Q: What does hybrid DFT (HSE06) give for orthorhombic InHgF5 [No. 63]?
A: The volume is 14.8 Å³ per atom.

Task: estimate the MACE-MPA-0+D3(BJ) (machine-learned potential) result for LiZnBO3 [P-1].
Answer: volume 10.3 Å³ per atom

Q: What does MACE-MPA-0 (machine-learned potential) give for wolframite-type zinc molybdate (-1.5% axial strain in the [001] direction) (remark: without LO-TO splitting)?
A: The top optical phonon is 818 cm⁻¹.
Measurements on unstrained ZnMoO4 (P2/c) find a highest zone-centre phonon of 878 cm⁻¹ (powder, FT-Raman).

Q: What does DFT-PBEsol give for rhombohedral AlAg2Sr [No. 160]?
A: The lowest optical phonon at the zone centre (negative if imaginary) is 64.74 cm⁻¹, the resistivity from phonons at 300 K (in the basal plane) is 12.22 μΩ cm, the resistivity from phonons at 300 K (along c) is 90.55 μΩ cm, the electron-phonon coupling constant λ is 0.522 and the electrons' mean free path at 300 K is 7.291 nm.

Task: estimate the DFT (r2SCAN) result for monoclinic AlB3PNAs2 [No. 8].
Answer: density 4.125 g/cm³, mean distance to the nearest neighbour 1.875 Å, lattice constant a 6.660 Å, lattice constant b 6.555 Å, lattice constant c 4.689 Å and β of the conventional cell 90.94 °

Task: estimate the r²SCAN+D3(BJ)-ATM result for orthorhombic InKRbF5 [No. 47] (remark: doubtful).
Answer: hole mass (harmonic mean over directions) 3.729 m_e

Q: What does DFT-PBEsol give for rhombohedral Al2YSc2N5 [No. 160]?
A: The energy of formation is -1.59 eV per atom.

Task: estimate the DD-RSH-CAM result for CsLiCu2Br4 [I222] (+1% uniaxial strain along [100]) (remark: doubtful: the differences between the cells may be largely numerical noise or rounding).
Answer: theoretical band gap 5.86 eV

Q: What does DFT-PBEsol give for VPd2Au [P4/mmm] (-0.75% uniaxial strain along [100])?
A: The lowest optical phonon at the zone centre (negative if imaginary) is 76.36 cm⁻¹.

Q: What does PBEsol+D4 give for tetragonal Al2NP [No. 115]?
A: The mean electron mass is 0.33 electron masses.

Q: What does rVV10 give for trigonal VTiS2Se2 [No. 164] (remark: without LO-TO splitting)?
A: The top optical phonon is 373 cm⁻¹.

Q: What does DFT (LDA) give for rhombohedral ordered Sr0.25Ba0.75S [No. 166] (remark: without LO-TO splitting)?
A: The top optical phonon is 260 cm⁻¹.